First-principles data

1. cubic Ba2EuReO6 (Fm-3m): PBEsol (remark: not the ground state) lattice constant a 8.422 Å, mass per unit volume 7.882 g/cm3, average nearest-neighbour interatomic distance 2.174 Å, minimum interatomic distance 1.927 Å
2. Li3PS4 (Pmn21), N substituting for S (site 2 of 3), 1 in 16: HSE06 lattice constant a 7.608 Å, b 6.615 Å, c 6.075 Å, average distance from the dopant site to its nearest neighbor 1.623 Å, relative change in volume per atom -2.851 %
3. hexagonal SrCd6Zn4 (P-6m2): r2SCAN lattice constant a 7.705 Å, c 4.472 Å, mass per unit volume 7.393 g/cm3, average nearest-neighbour interatomic distance 2.787 Å, average distance from Zn to its 8 nearest neighbors 2.808 Å
4. tetragonal Ca2ScAg4Ge3 (P-4m2): r2SCAN lattice constant a 4.179 Å, c 12.10 Å, mass per unit volume 6.088 g/cm3, average nearest-neighbour interatomic distance 2.735 Å, average distance from Ca to its 12 nearest neighbors 3.288 Å
5. SrMgZnGa2 (I-4m2), Ge substituting for Ga, 1 in 10: r2SCAN lattice constant a 4.397 Å, c 11.30 Å, average distance from the dopant site to its 5 nearest neighbors 2.677 Å, relative change in volume per atom -0.294 %
6. monoclinic Cu2SiS3 (Cc): r2SCAN lattice constant a 6.307 Å, b 11.10 Å, c 6.289 Å, β (conventional cell) 108.3 degrees; vs lab value: a = 6.33, b = 11.23, c = 6.27 Å (powder, on the paper's own axes)
7. monoclinic Cu2Al2S3Se (C2), point defect Zn_Al, 1 out of 8: r2SCAN lattice constant a 11.92 Å, b 5.360 Å, c 5.372 Å, average distance from the dopant site to its 4 nearest neighbors 2.346 Å, relative change in volume per atom 0.254 %
8. hexagonal Ta2RuAl3 (P63/mmc): r2SCAN lattice constant a 5.117 Å, c 8.074 Å, mass per unit volume 9.864 g/cm3, average nearest-neighbour interatomic distance 2.649 Å, average distance from Ru to its 6 nearest neighbors 2.512 Å
9. hexagonal Pt3In2 (P63/mmc), point defect Ag_Pt, 1 out of 24: r2SCAN lattice constant a 5.620 Å, c 13.87 Å, average distance from the dopant site to its 11 nearest neighbors 2.859 Å, relative change in volume per atom 0.427 %
10. orthorhombic Ir2Si (Pnma), point defect Zn_Si, 1 out of 8: r2SCAN lattice constant a 5.272 Å, b 3.998 Å, c 7.675 Å, average distance from the dopant site to its 7 nearest neighbors 2.548 Å, relative change in volume per atom 0.251 %
11. tetragonal In7AlAs8 (I-4m2), point defect Cd_In (site 2 of 2), 1 out of 14: r2SCAN lattice constant a 8.534 Å, c 12.16 Å, average distance from the dopant site to its 4 nearest neighbors 2.615 Å, relative change in volume per atom -0.113 %
12. orthorhombic Sr3Al2Si2 (Immm), point defect Sn_Si, 25% Sn doping: r2SCAN lattice constant a 4.277 Å, b 4.888 Å, c 19.39 Å, average distance from the dopant site to its 2 nearest neighbors 2.705 Å, relative change in volume per atom 3.525 %
13. tetragonal Nb3Si2 (P4/mbm): r2SCAN lattice constant a 6.729 Å, c 3.507 Å
14. cubic gallium mononitride: HSE06 lattice constant a 4.493 Å, mass per unit volume 6.131 g/cm3, average nearest-neighbour interatomic distance 1.946 Å, average distance from Ga to its 4 nearest neighbors 1.946 Å; vs lab value: a = 4.5 Å (cubic), density = 6.02 g/cm³ (zinc blende, 300 K, X-ray density)
15. hexagonal W2Ru3Ir3 (P-6m2): r2SCAN lattice constant a 5.478 Å, c 4.374 Å
16. tetragonal barium tungsten oxide, point defect Hf_W, 1 out of 8: r2SCAN lattice constant a 5.673 Å, c 12.63 Å, average distance from the dopant site to its 4 nearest neighbors 1.955 Å, relative change in volume per atom 0.619 %